First-principles data

r²SCAN gives BaNb₂V₂O₁₁ (R3̄m) a density of 3.96 g/cm³, an energy above competing phases of -17 meV/atom and a cohesive energy of 6.35 eV/atom.
r²SCAN predicts that GdOs2CP (Cmcm) has a volume of 14.9 Å³ per atom.
PBE predicts that YNbO4 (I41/amd) has a calculated band gap of 4.10 eV. In the lab, YNbO4 (C2/c) shows a band gap of 4.1 eV (powder, absorption edge and luminescence excitation).
r2SCAN+rVV10 gives RbFeBr₃ (P6₃/mmc) a density of 4.35 g/cm³ and a cohesive energy of 3.29 eV/atom.